Calculated properties

At the MACE-MPA-0 (machine-learned potential) level, V3Mn4Ga (Pmmm) (remark: without LO-TO splitting) shows a highest-frequency Γ mode without LO–TO splitting of 295 cm⁻¹.
According to HSE06, Sr5Ag (P4/mmm) (biaxial ε∥ = +2%, (100) plane) has a calculated VBM–CBM gap of 0.00 eV.
According to MS1, Mo4AlSn (I422) has a D(E) averaged from about 0.2 eV below to about 0.2 eV above EF of 0.882 states/eV per atom.
At the r²SCANh+SOC level, RbIBr2 (R-3m) (+1.2% uniaxial strain parallel to [0001]) shows a calculated direct band gap of 2.884 eV.
At the MACE-MPA-0 (machine-learned potential) level, Sr2ScIn3O8 (R-3m) shows a Hill shear modulus of 33.29 GPa, a VRH-averaged elastic modulus E of 91.13 GPa, a second-order elastic constant C11 of 179.2 GPa, a second-order elastic constant C12 of 96.48 GPa, a second-order elastic constant C13 of 78.25 GPa and a second-order elastic constant C33 of 179.4 GPa.
According to r2SCAN, Sr3Y4O9 (R3) has an electron band mass of 0.46 mₑ.
According to MACE-MPA-0 (machine-learned potential), Zr3PbC (Cmcm) has a bulk modulus of 128 GPa.
According to r²SCAN0, Cu2ZnSiS4 (Pmn21) (+1.5% uniaxial strain along [010]) has a calculated direct band gap of 3.713 eV. Experimentally, unstrained Cu2ZnSiS4 (wurtz-stannite, Pmn21) has a smallest direct gap of 3.39 eV (single crystal, E perpendicular to c, extrapolated to 0 K, piezoreflectance).
According to RPA@r²SCAN, Cd3N2 (P-3m1) has an E_form of 0.59 eV atom⁻¹. When Cd3N2 (Ia-3) is measured, the formation enthalpy is 0.328 eV/atom (298 K).
According to PBEsol, UGe2 (Cmmm) (biaxial ε∥ = +1.5%, (100) plane) has a D(E) averaged from about 0.2 eV below to about 0.2 eV above EF of 1.723 states/eV per atom, a spin polarization near EF of 59.32 %, a largest local magnetic moment (spin contribution) of 1.445 μ_B, an elastic strain energy of 3.993 meV/atom and a mean in-plane normal stress in the tension-positive convention of 2.030 GPa. In the lab, unstrained UGe2 (orthorhombic, Cmmm) shows an ordered moment of 1.5 μB (single crystal, for U).
At the PBEsol level, Ca2ZnWO6 (Fm-3m) shows a Voigt-Reuss-Hill Poisson ratio ν_VRH of 0.351, a vL (polycrystal) of 6.211 km/s, a speed of sound (shear waves, polycrystal) of 2.973 km/s and a Debye temperature ΘD from the average sound velocity of 434.5 K.
At the PBEsol level, Sr3PbTi2O9 (P-3m1) shows a frequency of the lowest Γ-point optical mode (negative values denote imaginary frequencies) of -107.2 cm⁻¹, an energy at which optical absorption first reaches 10 per micrometre of 3.181 eV, a reflectance R at λ = 589 nm of 19.93 %, a real refractive index (589 nm) of 2.613, a k (589 nm) of 0.000 and a real refractive index (193 nm) of 2.084.